Computed values

compound, space group, case, method, remark, calculated band gap [eV], lab value
Sm16MoZn7Sb32, I-42m, -, r2SCAN+rVV10, 4f levels left out, 0.00, -
Mg2B2O5, P-1, -, HSE06, -, 7.17, -
Bi14MoO24, P1, -, G0W0 with spin-orbit coupling, -, 3.80, -
CaMg4Sn2, R-3m, -, r2SCAN, -, 0.00, -
AcAu2Cd4, I4/mmm, -, r2SCAN, -, 0.00, -
orthorhombic CsCu5S3, -, -, HSE06, -, 1.24, band gap = 1.41 eV (UV-vis diffuse reflectance)
Bi24RhSb7Se48, Cm, -, HSE06, -, 1.22, -
CsGdZnTe3, Cmcm, -, HSE06, -, 2.04, "band gap = 2.12 eV (orthorhombic, approximate)"
perovskite holmium scandate, -, -, an optimally tuned hybrid, 4f levels left out, 7.17, "HoScO3 (Pnma): band gap = 5.95 eV (film, ellipsometry)"
CuSi2P3, Cc, -, DD-r2SCANH with spin-orbit coupling, -, 0.90, -
Ag2SnSe3, Cc, -, HSE06 with spin-orbit coupling, -, 0.66, "Ag2SnSe3 (phase not stated): band gap = 0.81 eV (293 K, photoelectric gap, photoconductivity)"
pyrochlore yttrium dititanate, -, -, r2SCAN+U, -, 3.44, -
HfZnAl, Imma, -, r2SCAN, -, 0.00, -
K2Cu2SnTe4, Ibam, -, HSE06, -, 1.03, -
AuIn24As7Se24, P1, -, HSE06, -, 1.04, -
CaAl2Br8, C2/m, -, HSE06, -, 5.25, -
Ga2AlAsTe3, P1, -, DD-RSH-CAM with spin-orbit coupling, -, 1.56, -
InTe3, Im-3, -, HSE06, -, 0.00, -
MgZn2S3, Imm2, -, HSE06, -, 3.64, -
BiCd2O2(AsO4), Cmc21, -, HSE06, -, 3.70, -
Mn5Ga2Al, I4/mmm, -, r2SCAN, -, 0.00, -
inverse trirutile Mn2TeO6, P42/mnm, -, r2SCAN, -, 0.60, -
MoBe4Cd3Sn8P16, I-4, -, r2SCANh, -, 0.40, -
Mg2Cd2Te3Se, C2, -, DD-r2SCANH with spin-orbit coupling, -, 2.64, -
LaNi4Cu, P-6m2, -, r2SCAN, -, 0.00, "LaNi4Cu (Haucke compound, P6/mmm): band gap = 0 eV (a metal, no gap)"
Ba4ZrO6, R-3c, -, DD-RSH-CAM with spin-orbit coupling, -, 5.78, -
InGeSe, R-3m, -, evGW0, -, 0.87, -
Sc2TiO5, Cmc21, -, DD-RSH-CAM, -, 6.55, -
Ca2HfO4, Pbca, -, HSE06, -, 6.07, -
CsLuCdTe3, Cmcm, -, HSE06, -, 2.19, -
FeGa8Si7O28, P1, -, r2SCAN, -, 1.28, -
strontium indate, Pnma, start: r²SCAN, GW (G0W0 from r2SCAN), -, 3.87, "band gap = 3.67 eV (orthorhombic, powder, diffuse reflectance)"